Calculated properties

According to r²SCAN, KCuMnCl6 in P312 has an average volume per atom of 26 Å^3/atom.
At the MACE-MPA-0+D3(BJ) (machine-learned potential) level, HgIn4As4S in R3m shows an average volume per atom of 28 Å^3/atom.
At the r²SCAN+D3(BJ) level, the vanadium selenide V$_{2}$Se$_{5}$ in P2$_{1}$/m shows an average volume per atom of 23 Å^3/atom.
At the HSE06 level, Pb$_{3}$H$_{4}$Br$_{2}$ in P$\bar{3}$m1 shows an average volume per atom of 23 Å^3/atom.
According to SG4, PbTi$_{2}$GeO$_{6}$ in Fm$\bar{3}$m (8 GPa) has an average volume per atom of 11 Å^3/atom.
At the r²SCAN+D3(BJ) level, Pt2S3Te in P-1 shows an average volume per atom of 21 Å^3/atom.
According to rVV10, C$_{18}$H$_{12}$ClN$_{3}$O$_{3}$ in P$\bar{1}$ (8 GPa) has an average volume per atom of 8 Å^3/atom. Measurements on C18H12ClN3O3 (P-1) at ambient pressure find a volume of 10.51 Å³/atom (293 K, diffraction).
At the MACE-MPA-0 (machine-learned potential) level, the hafnium titanium vanadium nitride Hf$_{4}$TiVN$_{4}$ in Cm shows an average volume per atom of 13 Å^3/atom.